DFT results

Rb12AgU5Br36 (P-1) | r2SCAN+U | mean atomic volume 37.3 Å^3/atom
Hf3SnS8 (P-3m1) | DFT-HSE06 | computed E_g (direct) 0.60 eV | computed energy gap including spin-orbit interaction 0.59 eV
Tl2SiO3 (P4/n) | DFT-r2SCAN | ΔE_f -1.88 eV/atom; vs experiment: Tl2SiO3 (phase not stated): formation enthalpy -265 kcal/mol, or -1.915 eV/atom (298 K)
CeCoSi (Pnma) | DFT-r2SCAN | D_calc 7.47 g/cc | signed distance to the hull of all other phases (positive above) 32 meV per atom | cohesive energy per atom 5.07 eV/atom | DOS at E_F 0.60 per eV per atom
Fe4NiAu2 (I4/mmm) | DFT-r2SCAN | ΔE_f 0.03 eV/atom
BiScS2 (C2/c) | r2SCAN+rVV10 | mean atomic volume 24.4 Å^3/atom
SrMg23O24 (Cmmm) | DFT-HSE06 | computed energy band gap 6.18 eV
α-LiSiON | r2SCAN+rVV10 | ΔE_f -2.08 eV/atom
MoNi6Si (Fm-3m) | DFT-r2SCAN | mean atomic volume 11.1 Å^3/atom
Ni15Zn12Al2As2 (R-3m) | DFT-r2SCAN | mean atomic volume 12.5 Å^3/atom
orthorhombic yttrium orthoferrite (Pnma) | r2SCAN+U | D_calc 5.67 g/cc | signed distance to the hull of all other phases (positive above) -12 meV per atom; vs experiment: density 5.667 g/cm³ (perovskite, from unit-cell volume)
Na2ZnH2Te (Pnma), neutral vacant zinc site, Zn-rich chemical potentials | r2SCAN+rVV10 | formation energy E_f 0.69 eV
cesium magnesium phosphate (Pnma) | DFT-HSE06 | total magnetic moment per atom 0.00 μB per atom
Rh3GaSb (P4/nmm) | DFT-r2SCAN | D_calc 10.22 g/cc | signed distance to the hull of all other phases (positive above) -2 meV per atom | cohesive energy per atom 4.84 eV/atom | DOS at E_F 0.27 per eV per atom
K8Mg8IrBi7 (P4mm) | r2SCAN+rVV10 | incompressibility 24 GPa
Mg3Se2S (Cc) | HSEsol | mean atomic volume 24.6 Å^3/atom
CuW2O6 (R32) | DFT-r2SCAN | shear modulus 93 GPa | Young modulus 239 GPa
RbLa2PS2 (P-3m1) | DFT-HSE06 | computed energy band gap 1.74 eV
Ca3SiO (Pm-3m), (110) surface | r2SCAN+rVV10 | ionization potential (IP) 1.87 eV
BeV2O6 (C2) | DFT-r2SCAN | total magnetic moment per atom 0.00 μB per atom
EuGe26Si26Se (R3m) | DFT-r2SCAN | mean atomic volume 21.7 Å^3/atom
Rb2CaF4 (I4/mmm) | DFT-r2SCAN | shear modulus 19 GPa | Young modulus 50 GPa
Cd2SnGeN4 (I-42m) | r2SCAN+rVV10 | D_calc 6.95 g/cc | signed distance to the hull of all other phases (positive above) 109 meV per atom | cohesive energy per atom 3.66 eV/atom
Hf2Ru4SnSi (P4/mmm), (111) surface | DFT-r2SCAN | E_surf 2.45 J/m2
chalcopyrite-type ZGP | DFT-r2SCAN | D_calc 4.17 g/cc | signed distance to the hull of all other phases (positive above) -40 meV per atom | cohesive energy per atom 3.32 eV/atom; vs experiment: density 4.17 g/cm³ (chalcopyrite)
Ca2PtSi3 (Fmmm) | DFT-r2SCAN | ΔE_f -0.84 eV/atom
Ir2Sn3 (P63/mmc) | DFT-r2SCAN | ΔE_f -0.26 eV/atom
TaMo5HTe8 (P3_1) | DFT-r2SCAN | incompressibility 36 GPa
Ta5B2C4 (P-6m2) | DFT-r2SCAN | D_calc 13.95 g/cc | signed distance to the hull of all other phases (positive above) 19 meV per atom | cohesive energy per atom 8.20 eV/atom | DOS at E_F 0.28 per eV per atom
Rb2CeO3 (C2/m) | DFT-r2SCAN | shear modulus 28 GPa | Young modulus 74 GPa
KBa6GdZr2Ti6O24 (Cm) | DFT-r2SCAN | signed distance to the hull of all other phases (positive above) 21 meV per atom | cohesive energy per atom 6.53 eV/atom
sulvanite-type copper niobium sulfide, spin polarisation off | DFT-HSE06 | mean atomic volume 21.6 Å^3/atom; vs experiment: Cu3NbS4 (P-43m): volume 20.80 Å³/atom (294 K, diffraction)